{"compound": "SiC", "space_group": "P-6m2", "method": "DFT-PBE", "mass per unit volume [g/cm3]": 3.11, "formation energy ΔEcp relative to the most competing phases [meV atom⁻¹]": 120, "atomization energy per atom [eV per atom]": 6.29, "observed": "SiC (6H, P63mc): density = 3.21 g/cm³; SiC (zincblende, F-43m): cohesive energy = 6.15 eV per atom"}
{"compound": "AgCrSe2", "space_group": "R3m", "method": "DFT-r2SCAN", "net magnetic moment μ [Bohr magnetons per atom]": 0.00, "observed": "saturation moment per atom = 0.7 μB (hexagonal delafossite-type, polar R3m, single crystal, in a saturating field, pulsed-field magnetization)"}
{"compound": "FePd2Te", "space_group": "I4/mmm", "method": "DFT-r2SCAN", "net magnetic moment μ [Bohr magnetons per atom]": 0.00}
{"compound": "LuCuAu2Cl6", "space_group": "P-1", "method": "DFT-r2SCAN", "volume per atom [Å3/atom]": 25.6}
{"compound": "LiBaSF", "space_group": "P4/nmm", "method": "an optimally tuned hybrid (PBE-based, with a spin-orbit correction)", "calculated Eg^dir − Eg (optimally tuned hybrid) [eV]": 0.00}
{"compound": "PbSb2O6", "space_group": "P-31m", "method": "DFT-PBE", "mass per unit volume [g/cm3]": 6.60, "formation energy ΔEcp relative to the most competing phases [meV atom⁻¹]": -112, "atomization energy per atom [eV per atom]": 4.38}
{"compound": "MoReB", "space_group": "Ima2", "method": "DFT-r2SCAN", "net magnetic moment μ [Bohr magnetons per atom]": 0.00}
{"compound": "KAsF4", "space_group": "P2_1", "method": "DFT-HSE06", "calculated direct band gap [eV]": 6.40}
{"compound": "Li2CaZrO4", "space_group": "I-4m2", "method": "DFT-HSE06", "net magnetic moment μ [Bohr magnetons per atom]": 0.00}
{"compound": "SrLuGaO4", "space_group": "Pnma", "method": "DFT-r2SCAN", "ΔEf [eV per atom]": -3.04}
{"compound": "Mg2PtO4", "space_group": "Pbam", "method": "DFT-r2SCAN", "ΔEf [eV per atom]": -1.97}
{"compound": "CrAsS", "space_group": "Pmn2_1", "method": "DFT-PBE", "mass per unit volume [g/cm3]": 5.00, "formation energy ΔEcp relative to the most competing phases [meV atom⁻¹]": 95, "atomization energy per atom [eV per atom]": 3.74, "D(EF) [per eV per atom]": 0.08}
{"compound": "CuMgVO4", "space_group": "Cmcm", "method": "DFT-HSE06", "calculated bandgap energy [eV]": 2.64}
{"compound": "SrMgTiO4", "space_group": "I-4", "method": "r2SCANh", "calculated direct band gap [eV]": 6.19, "mass per unit volume [g/cm3]": 3.54, "formation energy ΔEcp relative to the most competing phases [meV atom⁻¹]": 203}
{"compound": "LiFeAs", "space_group": "I-4m2", "method": "DFT-r2SCAN", "maximum magnetic moment on an individual atom [Bohr magnetons]": 3.13, "saturation magnetization [T]": 0.00, "energy of the lowest non-ferromagnetic order relative to the ferromagnetic state [meV per magnetic atom]": -183}
{"compound": "RbWO3", "space_group": "Pm-3m", "method": "DFT-r2SCAN", "mass per unit volume [g/cm3]": 8.44, "formation energy ΔEcp relative to the most competing phases [meV atom⁻¹]": 83, "atomization energy per atom [eV per atom]": 5.67, "D(EF) [per eV per atom]": 0.20}